When ScAl5N6 in C2/m (-1% uniaxial strain along [010]) is calculated with PBEsol, the longest distance from Sc to its first shell of neighbours is 2.155 Å and the mean transverse strain is 0.174 %.
When CdSe in P63/mmc, No. 194 is calculated with r2SCAN, the volume is 23.3 Å³/atom. Measurements on CdSe (P63mc) find a volume of 28.05 Å³/atom (diffraction).
When Pt3Pb2TeS in R3m (-1.5% uniaxial strain along [0001]) is calculated with PBE, the mean transverse strain is 0.862 %.
When BaSrZr2O6 in Amm2, No. 38 (shear strain of +4.5% between the [010] and [001] directions) is calculated with PBEsol, the mean electron mass is 0.65 m_e.
We ran LAK on Zn2SnO4 in Pbam, No. 55 (remark: doubtful) and found that its hole mass (harmonic mean over directions) is 2.346 m_e.
We ran r²SCAN+rVV10 on NbSnS2Se2 in Cm, No. 8 (shear strain of +1.8% between the [010] and [100] directions) and found that its density of states within about 0.2 eV of the Fermi level is 0.411 states/eV per atom.
When La2Pd4Ga3Al3 in P6/mmm (+2% biaxial strain in the (10-10) plane) is calculated with PBEsol, the lattice constant c is 8.648 Å, the density is 7.444 g/cm³, the mean distance to the nearest neighbour is 2.706 Å, the shortest distance from Al to its first shell of neighbours is 2.592 Å, the longest distance from Al to its first shell of neighbours is 2.770 Å and the strain normal to the (10-10) plane is -1.652 %.
When hcp Ni ((0001) plane strained biaxially by +1.5%) is calculated with EAM (force field), the lowest optical phonon at the zone centre (negative if imaginary) is 149.4 cm⁻¹.
When Ga2NAs in P-4m2, No. 115 is calculated with SevenNet-l3i5+D3(BJ) (machine-learned potential) (remark: doubtful: it relaxed to a cell whose proportions differ from the given one's by over 8%), the volume is 16.1 Å³/atom.
When Mg5ZnO6 in R3, No. 146 is calculated with LDA, the volume is 11.5 Å³/atom.
We ran PBEsol on tetragonal CsPb2Cl5 (pressure: 3 GPa) and found that its volume is 26.0 Å³/atom. Experiment gives CsPb2Cl5 (I4/mcm) at ambient pressure a volume of 30.19 Å³/atom (223 K, diffraction).
When B2 TiAl is calculated with AM05, the density of states within about 0.2 eV of the Fermi level is 1.163 states/eV per atom, the mean Fermi velocity is 2.631 10⁵ m/s and the energy relative to the P-6m2 structure is -21.39 meV/atom.
When Zr3Si3N8 in R3, No. 146 is calculated with TASK, the mean electron mass is 0.94 m_e.
When BaPbGe2O6 in P4/mmm, No. 123 is calculated with PBE (remark: doubtful: it includes the strain energy of another functional's geometry), the energy of formation is -1.65 eV/atom.
We ran LDA on Si2N2O in Cmc21 (-2% biaxial strain in the (001) plane) and found that its theoretical band gap is 5.35 eV.
When CdZnS2 in P63mc, No. 186 is calculated with WC, the hole mass (harmonic mean over directions) is 0.371 m_e.